Computed values

formula, symmetry, case, measured, functional, theoretical band gap [eV]
H4LiN2Na, Fdd2, -, -, HSEsol, 3.59
ThNiIn, P-62m, "(10-10) surface, 18.8 Å film", -, DFT (PBEsol), 0.00
Ga3K2, I4/mmm, -, -, HSE06 hybrid DFT, 0.71
OS2W, P4/mmm, -, -, HSE06 hybrid DFT, 0.00
GaN (10-10), -, t_film = 8.4 Å, "bulk GaN (P63mc): band gap 3.3 eV (0 K, direct)", PBE0@PBE, 3.32
PtYZn (110), I4mm, t_film = 7.5 Å, -, revPBE, 0.00
Cd3SSe2 (10-10), P-3m1, t_film = 6.8 Å, -, DFT (PBEsol), 0.44
AlNO4, P21, "(100) surface, 7.8 Å film", -, PBE0@PBE, 5.02
wurtzite AlP, P63mc, "(11-20) surface, 11.7 Å film", "bulk AlP (zincblende, F-43m): band gap 2.49 eV (0 K, indirect)", DFT (PBE), 1.88
AlB2Mn2 MAB phase (100), -, t_film = 5.8 Å, "bulk AlB2Mn2 (Cmmm): band gap 0 eV (metallic, no gap)", DFT (PBE), 0.00
InKTe2, I4/mcm, -, -, HSE03, 1.55
CoNiSi2, -, "slab model of the (010) surface, roughly 12 angstroms thick, using the ordered phase's crystallographic axes, outermost cobalt atoms replaced by ruthenium", -, DFT (PBE), 0.00
3R-MoSe2, R3m, "freestanding sheet, 2-layer slab", "MoSe2 (3-layer polytype, R3m): optical gap 1.51 eV (nanostructure, 2 layers, photoluminescence)", PBE+D3(BJ), 1.10
orthorhombic Sb2Se3, -, "freestanding sheet, 2-layer slab", bulk Sb2Se3 (Pnma): band gap 1.2 eV (300 K), HSE06@PBE, 1.25
Nb2Mo3W, P3m1, -, -, DFT-LDA, 0.00
NbP3Ta2, P-62m, -, -, DFT (PBEsol), 0.00